* wurtzite ZnS: DFT (PBEsol) calculated smallest direct gap 2.155 eV [observed: band gap 3.91 eV (2H, 2 K, gap at Gamma)]
* NiCu5 (P4/mmm), +1% uniaxial strain along [100]: DFT (PBE) density of states N(E) averaged over approximately E$_{F}$ ± 0.2 eV 0.478 states/eV per atom, strain energy 0.680 meV atom⁻¹, uniaxial stress σ (positive in tension) 1.370 GPa
* niobium selenide NbSe$_{2}$, free-standing 2D crystal, +1.5% uniaxial strain in its plane, at right angles to a shortest lattice vector: DFT (PBEsol) work function 5.62 eV
* barium strontium oxide BaSrO$_{2}$ (R-3m): DFT (PBE) (remark: doubtful) harmonic mean of the directional hole effective masses 1.102 m0
* Co2PdNi (R-3m), -3% biaxial strain in the (0001) plane: MACE-MPA-0 (machine-learned potential) V/N 11.8 Å³/atom
* Mg$_{3}$S$_{2}$Se (Cm): PBEsol+D3(BJ) calculated E$_{gap}$ 2.88 eV
* Ge$_{2}$InGaTe$_{5}$ (P3m1), +0.75% biaxial strain in the (0001) plane: rev-vdW-DF2 calculated E$_{gap}$ 0.00 eV
* beta1-PdZn, +2% uniaxial strain along [100]: DFT (PBEsol) V/N 13.8 Å³/atom [observed: unstrained PdZn (P4/mmm): volume 14.06 Å³/atom (diffraction)]
* wurtzite AlSb (P63mc): DFT (PBE) V/N 30.1 Å³/atom [observed: AlSb (F-43m): volume 28.86 Å³/atom (diffraction)]
* Mg3Zn3SSe5 (P3m1): DFT (PBEsol) m$_{e}$* 0.16 m0
* Mg$_{2}$PBr (R3m), -2% biaxial strain in the (11-20) plane: GW (G0W0 from PBE) calculated E$_{gap}$ 1.24 eV
* hafnium titanium nitride Hf$_{3}$Ti$_{4}$N$_{7}$ (R-3m), +1.6% biaxial strain in the (0001) plane, other dimensions held: DFT (PBE) density of states N(E) averaged over approximately E$_{F}$ ± 0.4 eV 0.401 states/eV per atom, strain energy 9.744 meV atom⁻¹, mean in-plane stress σ$_{∥}$ (positive = tensile) 9.211 GPa